Computed values

marcasite-type FeSe$_{2}$ by GGA-PBEsol (remark: doubtful: it includes the strain energy of another functional's geometry) -> formation energy -0.45 eV per atom; vs experimental value: formation enthalpy = -108.7 kJ/mol (powder, 298.15 K, assessed thermochemical data)
(001)-oriented monoclinic HfO$_{4}$Zr surface (P2$_{1}$/c), 5.4 Å thick film by vdW-DF2 -> electron affinity 3.52 eV
monoclinic N$_{3}$Sc$_{2}$Y (P2/m), neutral nitrogen vacancy (VN) (site 3 of 4), 24-site supercell, all Δμ = 0 relative to the elemental phases by LDA (remark: doubtful: it includes the strain energy of another functional's geometry) -> formation energy 3.84 eV
trigonal S$_{3}$SeSnTi (P3m1), neutral sulfur vacancy (VS) (site 2 of 3), supercell of 24 atoms by PBE+D3(BJ) (remark: doubtful: the cells may differ in a second way, such as a distortion that only some of them made, so their differences needn't come from the stated change) -> calculated gap between filled and empty levels 0.106 eV